| compound | symmetry | system | theory | average volume per atom [Å³ per atom] | measured |
|---|---|---|---|---|---|
| tetragonal calcium hydride (CaH₂) | P4₂/mnm, No. 136 | at 16 GPa | DFT (PBEsol) | 11.0 | CaH2 (Pnma) at ambient pressure: volume 11.98 Å³/atom (diffraction) |
| trigonal PbSiC₂ | P3m1, No. 156 | - | PET-MAD-S 1.6 (machine-learned potential) | 14.2 | - |
| orthorhombic Al₃PAs₂ | Cmc2₁, No. 36 | +1.5% uniaxial strain along [010] | DFT (PBEsol) | 22.2 | - |
| LiHoMn2F8 | I422 | - | PBE+U | 12.2 | - |
| cubic La₂NiSnO₆ | Fm3̄m, No. 225 | at 10 GPa | DFT (PBE) | 12.3 | - |
| trigonal Ge₅Si₇ | P3m1, No. 156 | -1% uniaxial strain along [1-100] | PET-OMAD-S (machine-learned potential) | 20.9 | - |
| InAlN2 | P3m1 | +1% uniaxial strain along [0001] | DFT (PBEsol) | 13.0 | - |
| monoclinic Ta₂S₅ | C2/m, No. 12 | at 2 GPa | DFT (PBEsol) | 23.6 | - |
| MnRu2Al | I4/mmm | - | PET-OMat-S (machine-learned potential) | 13.2 | - |
| rhombohedral ordered Hf₀.₅Zr₀.₂₅Ti₀.₂₅O₂ | R3m, No. 160 | at 2 GPa | r2SCAN meta-GGA | 10.4 | - |
| monoclinic ordered Ge₀.₅Si₂.₅N₄ | Pm, No. 6 | -3% biaxial strain in the (001) plane | PET-OMAD-S+D3(BJ) (machine-learned potential) | 10.2 | - |
| face-centered cubic platinum | - | - | r2SCAN meta-GGA | 15.3 | volume 15.09 Å³/atom (diffraction) |
| rhombohedral ordered Cs₀.₅Na₀.₅Cl₀.₅I₀.₅ | R3m, No. 160 | - | DFT (PBE) | 39.3 | - |
| tetragonal ordered Si₀.₅Ge₀.₂₅Sn₀.₂₅ | P4̄m2, No. 115 | -1.6% uniaxial strain along [110] | PET-OMAD-S (machine-learned potential) | 23.8 | - |
| monoclinic In₄GaAlN₆ | Cm, No. 8 | - | DFT (PBEsol) | 13.9 | - |
| cubic perovskite potassium tantalate | - | - | r2SCAN meta-GGA | 12.8 | volume 12.69 Å³/atom (298 K, diffraction) |